Q: What does r2SCAN+rVV10 give for lautite (CuAsS) (Pnma)?
A: The mass per unit volume is 4.97 g/cm³, the decomposition energy ΔEd (compound minus competing phases) is -10 meV/atom, the cohesive energy of the solid is 3.66 eV per atom and the electronic density of states at the Fermi level N(EF) is 0.02 per eV per atom.
Experimentally, CuAsS (lautite, Pna21) has a density of 4.9 g/cm³.

Q: What does r²SCAN give for K2Te2O5 (potassium ditellurite) (#14)?
A: The atomic volume is 18 Å^3/atom.

Q: What does r2SCAN+D4 give for a Ge3Te4(0001) slab (#166)?
A: The specific surface energy is 0.1 J m⁻².

Task: estimate the BEEF-vdW result for Zr6Ir7Ga16 (#225) (compare: mixture).
Answer: formation energy calculated with the BEEF-vdW functional -0.561 eV per atom, Bayesian error estimate for the energy of formation (BEEF-vdW) 0.109 eV per atom, spread in the energy relative to the mixture of competing phases 17 meV/atom and ensemble fraction with E < E(competing-phase mixture) 0.00 %

Task: estimate the r2SCAN+U result for MgMnTe2 (#115).
Answer: atomic volume 33 Å^3/atom

Task: estimate the r²SCAN result for SrGa2B2O7 (Cmcm).
Answer: atomic volume 12 Å^3/atom
Experimentally, SrGa2B2O7 (Cmcm) has a volume of 11.67 Å³/atom (diffraction).

Q: What does r²SCAN give for La36CrW5O72 (#2)?
A: The atomic volume is 16 Å^3/atom.

Q: What does r2SCAN+rVV10 give for a Ca2AgInTe4(110) slab (#121) (remark: perhaps lowered by a distortion)?
A: The specific surface energy is 0.4 J m⁻².